Calculated properties

In5GaP4Sb2 (C222, #21) (uniaxial strain ε = -0.5% along [010]) was studied in MACE-MPA-0 (machine-learned potential), where its frequency of the lowest Γ-point optical mode (negative values denote imaginary frequencies) equals 46.40 cm-1. Within PET-MAD-S 1.6 (machine-learned potential), SnPbSi2O8 (Cmm2, #35) is found to have a VRH shear modulus G of 114.0 GPa, a Young's modulus (Voigt–Reuss–Hill average) of 290.1 GPa, a ν_H of 0.273, a longitudinal sound speed in the polycrystalline material of 7.275 km s⁻¹, a shear sound speed (polycrystalline) of 4.066 km s⁻¹ and a Θ_D (elastic) of 620.6 K. PbTiTeO6 (P312) was studied in HSE06, where its calculated minimum direct band gap equals 2.744 eV. Within HSE06, SrCo3Ga2 (P6/mmm, #191) (in the SrIr3Ga2 lattice) is found to have a magnetic moment of 0.8 μB per atom. Mg3Zn2Ag3 (P-62m, #189) was studied in PBEsol, where its cell volume per atom equals 17 Å³/atom. CaGaIn5 (P4/mmm, #123) was studied in PBEsol, where its electronic DOS in a window of about ±0.2 eV centered on the Fermi energy equals 0.395 states/eV per atom. Within PBEsol, AuO (P42/mmc, #131) is found to have a compression modulus of 148 GPa. Within SevenNet-0 (machine-learned potential), TaAl2 (P6222, #180) (pressure: 10 GPa) is found to have a frequency of the lowest Γ-point optical mode (negative values denote imaginary frequencies) of 34.11 cm-1. Within HSE06, SrCa3SiGeO8 (C2, #5) is found to have a calculated band-gap energy of 5.6 eV. Within PBEsol, rock-salt MgSe (Fm-3m) (+1.5% biaxial strain in the (110) plane) is found to have a frequency of the lowest Γ-point optical mode (negative values denote imaginary frequencies) of 161.3 cm-1, a mean high-frequency relative permittivity of 6.737 and a long-wavelength index of refraction (isotropic average) of 2.596. When unstrained MgSe (rock salt, Fm-3m) is measured, the refractive index is 2.44 (at 589 nm). When unstrained MgSe (rock-salt, Fm-3m) is measured, the electronic permittivity is 5.95. Within HSE06+D3(BJ), SnZr2S2Se4 (C2) is found to have a cell volume per atom of 24 Å³/atom. Within HSE06, ordered BaGa0.5Al0.5 (R3m, #160) is found to have an E_f of -0.4 eV per atom. Ag2GaBS4 (I-4) was studied in PBEsol, where its directional harmonic mean hole mass ⟨1/m_h*⟩⁻¹ equals 0.761 m_e, its VRH shear modulus G equals 23.22 GPa, its Young's modulus (Voigt–Reuss–Hill average) equals 63.90 GPa, its elastic tensor component C11 equals 115.4 GPa and its elastic tensor component C12 equals 75.51 GPa. CaV2O6 (C2/m) was studied in r²SCAN, where its unit-cell parameter a equals 10.14 Å, its lattice parameter b equals 3.636 Å, its c lattice constant equals 7.133 Å, its ρ_calc equals 3.089 g/cc, its average nearest-neighbor distance equals 1.774 Å and its conventional-cell β equals 103.4 °. Experimentally, it has a = 10.063, b = 3.674, c = 7.04 Å (powder, synchrotron X-ray diffraction, on the paper's own axes). GaAlS3 (Cc, #9) (uniaxial strain ε = +1% along [001]) was studied in PBEsol (remark: without LO-TO splitting), where its highest-frequency Γ mode without LO–TO splitting equals 491 cm-1. Within GW (G₀W₀@PBEsol), Ta2NbIr (Fm-3m) is found to have a calculated band-gap energy of 0.0 eV. Within PBEsol, CoCrF6 (R-3, #148) (remark: not the ground state) is found to have a compression modulus of 30 GPa. Within LDA, ZnAl2SnN4 (Pm, #6) is found to have an E_f of -0.9 eV per atom. Within r²SCAN+D3(BJ), ordered W0.5Mo0.5S2 (P-6m2, #187) (+1.5% biaxial strain parallel to (0001)) is found to have a cell volume per atom of 18 Å³/atom. Within PBEsol, Sr4As2HBr (R-3m, #166) is found to have a cell volume per atom of 29 Å³/atom. Within PBEsol, Mg5ZnO6 (P-3m1) (+0.75% biaxial strain in the (0001) plane) is found to have a strain energy per atom of 1.114 meV atom⁻¹ and a ⟨σ_∥⟩ (tension positive) of 2.793 GPa. Within r²SCAN, Lu2TeH4 (R-3m, #166) is found to have an elastic tensor component C13 of 29.25 GPa, an elastic tensor component C33 of 195.8 GPa, an elastic tensor component C44 of 51.23 GPa, a ν_H of 0.203, a longitudinal sound speed in the polycrystalline material of 4.304 km s⁻¹ and a shear sound speed (polycrystalline) of 2.627 km s⁻¹. Within PET-OMat-S (machine-learned potential), HgAl4Sb4S (R3m, #160) is found to have a VRH shear modulus G of 24.81 GPa, a Young's modulus (Voigt–Reuss–Hill average) of 63.37 GPa, an elastic tensor component C11 of 83.55 GPa, an elastic tensor component C12 of 29.50 GPa, an elastic tensor component C13 of 26.55 GPa and an elastic tensor component C33 of 94.86 GPa. Within PBE0, AgCd2InS4 (I-42m, #121) is found to have a calculated minimum direct band gap of 2.428 eV, a VRH shear modulus G of 17.92 GPa, a Young's modulus (Voigt–Reuss–Hill average) of 48.74 GPa, an elastic tensor component C11 of 71.78 GPa, an elastic tensor component C12 of 51.42 GPa and an elastic tensor component C13 of 51.55 GPa.